Relaxed structures from a DFT study of Sr on Zn's site in ZnS (F-43m)

They can include metastable forms and reference structures, such as a clean host or a free molecule. Learned potentials proposed many of the starting structures, and made any amorphous part.

A periodic cell (S27SrZn26), relaxed in r2SCAN:
54
Lattice="-8.0852 0 8.0852 0 8.0852 8.0852 -8.0852 8.0852 0" pbc="T T T"
Zn -2.723 2.737 0.013
Zn -2.747 0.023 2.744
Zn -5.393 2.709 2.692
Zn -8.083 5.342 2.755
S -4.043 4.046 4.042
S -6.739 6.741 4.039
S -9.436 9.439 4.043
Zn -5.34 0.024 5.337
Zn -8.072 2.736 5.363
Zn -2.694 2.708 5.391
Zn -10.781 5.394 5.389
Zn -5.388 5.404 5.386
Zn -8.089 8.094 5.39
S -6.731 4.054 6.731
S -9.433 6.739 6.737
S -4.042 6.739 6.738
S -12.127 9.439 6.733
S -6.74 9.433 6.739
S -9.431 12.139 6.739
Zn -5.357 2.743 8.069
Zn -13.416 5.346 8.085
Zn -2.755 5.345 8.079
Zn -8.085 5.399 8.084
Zn -10.78 8.095 8.08
Zn -5.392 8.094 8.087
Zn -8.086 10.788 8.084
Sr -8.074 16.07 8.105
S -9.438 4.055 9.438
S -12.13 6.741 9.431
S -6.736 6.738 9.434
S -9.431 9.433 9.43
S -4.044 9.439 9.437
S -12.136 12.115 9.443
S -6.739 12.14 9.43
S -14.633 9.64 9.619
S -9.676 14.592 9.674
Zn -8.1 2.743 10.811
Zn -10.784 5.405 10.782
Zn -5.39 5.394 10.781
Zn -13.436 8.096 10.819
Zn -8.082 8.094 10.778
Zn -10.78 10.784 10.781
S -9.431 6.74 12.128
S -12.124 9.444 12.132
S -6.733 9.439 12.126
S -14.814 12.116 12.12
S -9.442 12.112 12.141
S -12.127 14.817 12.128
Zn -8.089 5.348 13.417
Zn -10.814 8.092 13.442
Zn -13.475 10.785 13.475
S -9.608 9.622 14.649
S -14.585 14.601 14.584
S -12.115 12.113 14.815

A periodic cell (S27SrZn26, charge +2), relaxed in r2SCAN with forces of up to 0.19 eV/Å left:
54
Lattice="-8.0852 0 8.0852 0 8.0852 8.0852 -8.0852 8.0852 0" pbc="T T T"
Zn -2.724 2.91 0.242
Zn -0.145 2.711 2.577
Zn -5.324 2.709 2.761
Zn -5.262 7.81 2.824
Zn -10.787 8.065 2.789
S -9.426 9.461 4.041
S -3.994 4.118 4.088
S -6.785 6.751 4.053
Zn -3.075 7.795 5.011
Zn -7.844 2.907 5.362
Zn -10.774 5.383 5.394
Zn -5.294 5.519 5.391
Zn -13.383 8.066 5.383
Zn -8.108 8.152 5.416
Zn -10.757 10.811 5.413
Zn -5.408 10.757 5.436
S -6.636 4.299 6.731
S -9.459 6.775 6.712
S -12.128 9.461 6.744
S -6.721 9.425 6.772
S -9.397 12.165 6.773
S -3.919 6.782 6.851
S -8.905 1.982 7.268
Sr -0.831 7.337 7.257
Zn -5.508 2.71 7.939
Zn -8.075 5.551 8.095
Zn -10.754 8.153 8.062
Zn -8.051 10.796 8.118
Zn -5.312 13.348 8.102
Zn -5.364 8.169 8.158
Zn -10.891 13.231 8.284
S -7.452 1.516 8.716
S -12.118 6.752 9.384
S -9.398 9.425 9.449
S -9.44 4.299 9.535
S -6.686 6.788 9.482
S -3.971 9.453 9.495
S -12.285 11.924 9.477
S -6.685 12.09 9.484
S -9.634 14.537 9.724
Zn -8.012 8.167 10.805
Zn -10.735 10.757 10.761
Zn -13.469 13.467 10.788
Zn -10.779 5.522 10.875
Zn -8.067 13.347 10.859
S -12.214 9.43 12.041
S -14.777 11.925 11.973
S -12.123 14.774 12.134
S -6.677 9.452 12.198
S -9.441 12.02 12.207
S -9.32 6.783 12.253
Zn -15.972 13.232 13.366
S -14.534 14.54 14.623
S -12.048 12.023 14.813

A periodic cell (S64SrZn63), relaxed in r2SCAN:
128
Lattice="-10.7802 0 10.7802 0 10.7802 10.7802 -10.7802 10.7802 0" pbc="T T T"
Zn -5.389 5.388 0.017
Zn -5.393 2.696 2.697
Zn -8.084 5.389 2.697
Zn -5.389 8.085 2.696
Zn 0 2.755 2.756
Zn -8.022 10.783 2.759
S -4.042 4.041 4.042
S -6.737 6.736 4.043
S -9.434 9.425 4.039
S -12.134 12.126 4.04
Zn -5.391 0.016 5.391
Zn -8.084 2.696 5.388
Zn -2.697 2.696 5.392
Zn -10.763 5.387 5.392
Zn -5.39 5.389 5.39
Zn -0.017 5.388 5.39
Zn -13.48 8.082 5.4
Zn -8.085 8.085 5.391
Zn -2.696 8.085 5.388
Zn -10.781 10.781 5.387
Zn -5.39 10.763 5.391
Zn -8.084 13.477 5.393
S -6.738 4.041 6.739
S -9.429 6.74 6.742
S -4.043 6.736 6.738
S -12.125 9.431 6.737
S -6.743 9.427 6.743
S -14.818 12.129 6.743
S -9.433 12.124 6.735
S -12.132 14.815 6.743
Zn -10.781 2.754 8.025
Zn -2.756 10.781 8.024
Zn -5.388 2.696 8.084
Zn -8.086 5.393 8.085
Zn -2.696 5.389 8.084
Zn -16.162 8.083 8.082
Zn -10.783 8.086 8.088
Zn -5.392 8.085 8.085
Zn -13.474 10.777 8.087
Zn -8.088 10.783 8.088
Zn -10.777 13.472 8.087
Zn -5.392 13.477 8.084
Zn -8.082 16.16 8.082
S -9.429 4.039 9.431
S -12.128 6.731 9.433
S -6.742 6.74 9.43
S -14.824 9.432 9.436
S -9.433 9.43 9.434
S -4.04 9.424 9.434
S -17.521 12.127 9.427
S -12.127 12.124 9.433
S -6.734 12.124 9.434
S -14.817 14.815 9.429
S -9.436 14.822 9.437
S -12.131 17.522 9.431
Zn -8.025 2.755 10.781
Zn -10.781 5.388 10.781
Zn -5.391 5.388 10.764
Zn -13.473 8.086 10.778
Zn -8.088 8.086 10.783
Zn -16.174 10.781 10.78
Zn -10.78 10.78 10.78
Zn -5.388 10.78 10.781
Zn -13.473 13.472 10.783
Zn -8.087 13.472 10.778
Zn -2.755 13.533 10.779
Zn -10.781 16.175 10.78
Zn -13.554 18.789 10.789
Sr -10.777 21.505 10.79
S -12.131 4.039 12.131
S -14.819 6.74 12.132
S -9.433 6.732 12.128
S -17.521 9.425 12.128
S -12.127 9.43 12.127
S -6.736 9.431 12.126
S -14.825 12.124 12.128
S -9.433 12.124 12.128
S -4.041 12.126 12.135
S -12.124 14.822 12.125
S -6.743 14.815 12.132
S -17.48 14.857 12.136
S -14.87 17.467 12.148
S -9.43 17.522 12.131
S -19.992 12.348 12.349
S -12.381 19.96 12.38
Zn -13.475 5.393 13.475
Zn -10.778 8.086 13.473
Zn -5.399 8.082 13.48
Zn -13.473 10.783 13.473
Zn -8.087 10.777 13.474
Zn -16.168 13.478 13.477
Zn -10.783 13.472 13.473
Zn -18.863 16.172 13.478
Zn -13.479 16.159 13.479
Zn -13.549 21.555 13.547
Zn -10.791 18.787 13.555
S -12.131 6.74 14.819
S -14.818 9.427 14.818
S -9.435 9.432 14.825
S -12.127 12.124 14.826
S -6.742 12.128 14.819
S -14.823 14.816 14.825
S -9.429 14.815 14.817
S -17.517 17.51 14.825
S -17.479 12.136 14.862
S -20.205 14.857 14.861
S -12.148 17.465 14.873
S -14.868 20.194 14.869
Zn -8.082 8.082 16.162
Zn -10.78 10.781 16.173
Zn -13.477 13.477 16.169
Zn -16.17 16.165 16.171
S -12.127 9.425 17.52
S -14.859 12.133 17.482
S -9.426 12.126 17.519
S -17.516 14.816 17.518
S -12.136 14.856 17.482
S -20.194 17.468 17.472
S -14.824 17.51 17.518
S -17.474 20.195 17.474
Zn -21.553 18.791 18.789
Zn -18.796 21.556 18.794
Zn -13.478 16.172 18.863
S -12.34 12.339 19.999
S -19.964 19.963 19.964
S -14.859 14.856 20.206
S -17.47 17.467 20.194
Zn -18.788 18.789 21.551

A periodic cell (S27SrZn26), relaxed in HSE06 with forces of up to 0.15 eV/Å left:
54
Lattice="-8.0852 0 8.0852 0 8.0852 8.0852 -8.0852 8.0852 0" pbc="T T T"
Zn -2.721 2.735 0.013
Zn -2.748 0.024 2.745
Zn -5.392 2.712 2.692
Zn -8.084 5.342 2.756
S -4.042 4.053 4.042
S -6.739 6.742 4.036
S -9.435 9.439 4.042
Zn -5.342 0.026 5.339
Zn -8.071 2.732 5.366
Zn -2.693 2.711 5.388
Zn -10.78 5.393 5.389
Zn -5.391 5.407 5.386
Zn -8.088 8.095 5.39
S -6.734 4.054 6.734
S -9.434 6.74 6.736
S -4.04 6.74 6.737
S -12.125 9.441 6.733
S -6.739 9.434 6.74
S -9.432 12.141 6.738
Zn -5.361 2.739 8.069
Zn -13.414 5.344 8.085
Zn -2.756 5.346 8.08
Zn -8.085 5.403 8.085
Zn -10.78 8.095 8.082
Zn -5.391 8.093 8.087
Zn -8.087 10.791 8.084
Sr -8.073 16.074 8.104
S -9.436 4.053 9.436
S -12.133 6.742 9.432
S -6.734 6.739 9.435
S -9.43 9.434 9.431
S -4.045 9.44 9.436
S -12.137 12.113 9.442
S -6.739 12.142 9.431
S -14.649 9.622 9.607
S -9.664 14.603 9.663
Zn -8.1 2.742 10.811
Zn -10.782 5.406 10.779
Zn -5.389 5.393 10.781
Zn -13.436 8.097 10.819
Zn -8.083 8.093 10.779
Zn -10.781 10.785 10.781
S -9.434 6.741 12.13
S -12.123 9.442 12.133
S -6.733 9.441 12.124
S -14.811 12.115 12.12
S -9.441 12.108 12.143
S -12.128 14.814 12.131
Zn -8.09 5.347 13.415
Zn -10.812 8.093 13.444
Zn -13.475 10.784 13.474
S -14.596 14.606 14.594
S -9.591 9.604 14.666
S -12.114 12.111 14.812

A periodic cell (S27SrZn26, charge +1, net moment 1 μB), relaxed in HSE06 with forces of up to 0.22 eV/Å left:
54
Lattice="-8.0852 0 8.0852 0 8.0852 8.0852 -8.0852 8.0852 0" pbc="T T T"
Zn -5.428 2.883 2.656
Zn -2.814 0.261 2.806
Zn -8.156 5.345 2.9
S -4.044 4.142 4.04
S -6.767 6.774 4.059
S -9.445 9.531 4.112
Zn -5.275 0.259 5.271
Zn -2.661 2.885 5.422
Zn -10.745 5.351 5.426
Zn -5.418 5.438 5.41
Zn -8.108 8.127 5.414
Zn -5.38 10.742 5.377
Zn -8.083 2.635 5.469
S -6.743 4.045 6.737
S -9.435 6.743 6.734
S -12.057 9.532 6.724
S -4.066 6.774 6.763
S -6.767 9.477 6.761
S -9.381 12.343 6.79
Zn -13.272 5.349 8.015
Zn -10.702 2.638 8.088
Zn -5.469 2.646 8.076
Zn -8.088 5.396 8.081
Zn -2.9 5.351 8.15
Zn -10.755 8.128 8.062
Zn -5.422 8.126 8.099
Zn -8.089 10.868 8.082
Sr -8.079 15.387 8.103
S -9.431 4.046 9.427
S -6.738 6.741 9.43
S -12.108 6.776 9.404
S -14.846 9.369 9.409
S -9.408 9.476 9.404
S -4.118 9.531 9.44
S -6.794 12.343 9.377
S -12.208 12.014 9.451
S -9.931 14.579 9.929
Zn -8.092 2.647 10.702
Zn -5.431 5.351 10.74
Zn -8.069 8.126 10.748
Zn -10.757 5.439 10.752
Zn -13.482 8.11 10.772
Zn -10.794 10.74 10.789
S -14.805 12.016 12.049
S -9.407 6.776 12.105
S -12.126 9.388 12.13
S -6.728 9.529 12.053
S -12.127 14.762 12.124
S -9.454 12.009 12.21
Zn -8.019 5.355 13.273
Zn -10.77 8.107 13.486
S -14.331 14.584 14.33
S -12.047 12.012 14.803
S -9.402 9.352 14.856

A periodic cell (S27SrZn26, charge +2), relaxed in HSE06:
54
Lattice="-8.0852 0 8.0852 0 8.0852 8.0852 -8.0852 8.0852 0" pbc="T T T"
Zn -2.722 2.908 0.239
Zn -0.144 2.705 2.582
Zn -5.325 2.712 2.76
Zn -5.279 7.813 2.806
Zn -10.79 8.06 2.785
S -9.436 9.462 4.043
S -4 4.124 4.084
S -6.79 6.745 4.058
Zn -3.072 7.809 5.014
Zn -2.673 2.741 5.412
Zn -7.848 2.906 5.363
Zn -10.764 5.382 5.405
Zn -5.296 5.52 5.398
Zn -13.387 8.06 5.38
Zn -8.11 8.148 5.411
Zn -5.41 10.755 5.444
S -6.643 4.293 6.738
S -9.45 6.778 6.72
S -12.128 9.462 6.734
S -6.728 9.42 6.773
S -9.392 12.169 6.779
S -3.92 6.793 6.858
S -8.894 1.973 7.279
Sr -0.828 7.318 7.259
Zn -5.503 2.705 7.939
Zn -8.069 5.554 8.101
Zn -10.759 8.149 8.059
Zn -8.048 10.794 8.122
Zn -5.313 13.346 8.098
Zn -5.362 8.176 8.163
Zn -10.899 13.229 8.277
S -7.451 1.511 8.717
S -12.113 6.746 9.38
S -9.397 9.42 9.441
S -9.431 4.293 9.528
S -6.684 6.794 9.486
S -3.968 9.457 9.5
S -12.283 11.923 9.482
S -6.686 12.094 9.484
S -9.635 14.536 9.711
Zn -8.008 8.176 10.808
Zn -10.726 10.754 10.76
Zn -13.467 13.468 10.789
Zn -10.773 5.521 10.873
Zn -8.071 13.346 10.857
S -12.224 9.438 12.031
S -14.774 11.925 11.974
S -12.117 14.763 12.138
S -6.67 9.457 12.201
S -9.447 12.025 12.207
S -9.313 6.793 12.251
Zn -15.98 13.23 13.358
S -14.546 14.538 14.622
S -12.048 12.025 14.809

A periodic cell (S27SrZn26, charge +2), relaxed in DD-RSH-CAM with forces of up to 0.18 eV/Å left:
54
Lattice="-8.0852 0 8.0852 0 8.0852 8.0852 -8.0852 8.0852 0" pbc="T T T"
Zn -2.717 2.907 0.247
Zn -0.138 2.684 2.568
Zn -5.32 2.709 2.765
Zn -5.32 7.848 2.766
Zn -10.786 8.061 2.788
S -9.436 9.47 4.048
S -4.001 4.135 4.084
S -6.789 6.752 4.058
Zn -3.067 7.844 5.018
Zn -2.67 2.754 5.415
Zn -7.84 2.905 5.368
Zn -10.764 5.381 5.405
Zn -5.291 5.533 5.407
Zn -13.383 8.061 5.383
Zn -8.11 8.147 5.411
Zn -5.412 10.755 5.446
S -6.638 4.295 6.749
S -9.452 6.779 6.718
S -12.123 9.469 6.733
S -6.73 9.419 6.775
S -9.389 12.188 6.783
S -3.903 6.808 6.866
Sr -0.839 7.301 7.247
S -8.898 1.951 7.275
Zn -5.517 2.684 7.945
Zn -8.069 5.553 8.1
Zn -10.759 8.147 8.059
Zn -8.048 10.797 8.122
Zn -5.304 13.341 8.1
Zn -5.359 8.175 8.165
Zn -10.913 13.222 8.28
S -7.471 1.463 8.697
S -12.113 6.753 9.381
S -9.395 9.419 9.44
S -9.42 4.296 9.533
S -6.683 6.795 9.487
S -3.964 9.456 9.503
S -12.296 11.909 9.486
S -6.682 12.093 9.487
S -9.633 14.533 9.711
Zn -8.006 8.174 10.811
Zn -10.724 10.754 10.758
Zn -13.468 13.465 10.788
Zn -10.764 5.534 10.879
Zn -8.069 13.341 10.866
S -12.242 9.451 12.013
S -14.77 11.911 11.96
S -12.118 14.761 12.137
S -6.668 9.457 12.205
S -9.45 12.019 12.213
S -9.305 6.809 12.268
Zn -15.977 13.223 13.344
S -14.546 14.535 14.624
S -12.041 12.019 14.805

A periodic cell (S27SrZn26), relaxed in DD-RSH-CAM:
54
Lattice="-8.0852 0 8.0852 0 8.0852 8.0852 -8.0852 8.0852 0" pbc="T T T"
Zn -2.722 2.736 0.015
Zn -2.75 0.026 2.747
Zn -5.393 2.713 2.691
Zn -0.016 2.743 2.726
Zn -8.084 5.339 2.759
S -4.043 4.051 4.041
S -6.74 6.744 4.037
S -9.436 9.442 4.043
Zn -5.339 0.027 5.336
Zn -8.069 2.734 5.364
Zn -2.693 2.712 5.39
Zn -10.779 5.394 5.39
Zn -5.39 5.407 5.385
Zn -8.089 8.095 5.389
Zn -5.391 10.782 5.391
S -6.733 4.057 6.732
S -9.433 6.741 6.737
S -4.042 6.742 6.738
S -12.125 9.443 6.733
S -6.741 9.433 6.741
S -9.431 12.142 6.738
Zn -5.359 2.742 8.067
Zn -13.411 5.341 8.086
Zn -2.759 5.342 8.078
Zn -8.085 5.402 8.085
Zn -10.78 8.095 8.08
Zn -5.391 8.094 8.088
Zn -8.086 10.79 8.084
Sr -8.07 16.057 8.106
S -9.437 4.057 9.437
S -12.131 6.744 9.43
S -6.736 6.74 9.434
S -9.429 9.434 9.429
S -4.046 9.442 9.437
S -12.138 12.113 9.447
S -6.74 12.144 9.43
S -14.648 9.623 9.607
S -9.668 14.6 9.665
Zn -10.784 5.408 10.78
Zn -5.39 5.394 10.78
Zn -13.434 8.095 10.821
Zn -8.082 8.094 10.778
Zn -10.779 10.782 10.78
S -9.432 6.743 12.128
S -12.123 9.446 12.133
S -6.733 9.442 12.124
S -14.808 12.114 12.119
S -9.445 12.109 12.144
S -12.128 14.81 12.13
Zn -8.091 5.345 13.412
Zn -10.814 8.091 13.442
S -14.593 14.605 14.591
S -9.591 9.604 14.666
S -12.113 12.11 14.809

A periodic cell (S27SrZn26, charge +1, net moment 1 μB), relaxed in DD-RSH-CAM:
54
Lattice="-8.0852 0 8.0852 0 8.0852 8.0852 -8.0852 8.0852 0" pbc="T T T"
Zn -5.441 2.907 2.644
Zn -2.822 0.289 2.814
Zn -8.162 5.34 2.914
S -4.044 4.144 4.04
S -6.771 6.781 4.061
S -9.443 9.546 4.125
Zn -5.268 0.287 5.264
Zn -2.649 2.908 5.435
Zn -10.742 5.343 5.428
Zn -5.417 5.441 5.409
Zn -8.108 8.128 5.417
Zn -5.381 10.738 5.377
Zn -8.078 2.622 5.48
S -6.743 4.051 6.736
S -9.438 6.742 6.732
S -12.043 9.546 6.727
S -4.069 6.78 6.765
S -6.77 9.483 6.764
S -9.372 12.375 6.8
Zn -13.258 5.344 8.009
Zn -10.691 2.626 8.092
Zn -5.479 2.633 8.072
Zn -8.088 5.398 8.081
Zn -10.752 8.129 8.062
Zn -5.425 8.127 8.101
Zn -8.089 10.878 8.081
Sr -8.075 15.302 8.101
Zn -2.914 5.348 8.157
S -9.432 4.051 9.428
S -6.737 6.74 9.432
S -12.107 6.781 9.4
S -14.866 9.34 9.388
S -9.405 9.483 9.401
S -4.132 9.546 9.437
S -6.804 12.374 9.366
S -12.218 11.999 9.453
S -9.948 14.586 9.948
Zn -8.095 2.634 10.692
Zn -5.432 5.343 10.738
Zn -8.067 8.127 10.745
Zn -10.759 5.442 10.754
Zn -13.484 8.107 10.77
Zn -10.793 10.737 10.789
S -6.73 9.543 12.038
S -14.803 12.001 12.039
S -9.404 6.782 12.102
S -12.126 9.387 12.13
S -12.127 14.756 12.125
S -9.456 11.994 12.221
Zn -8.013 5.35 13.258
Zn -10.769 8.103 13.487
S -14.313 14.59 14.312
S -12.037 11.996 14.8
S -9.382 9.325 14.875
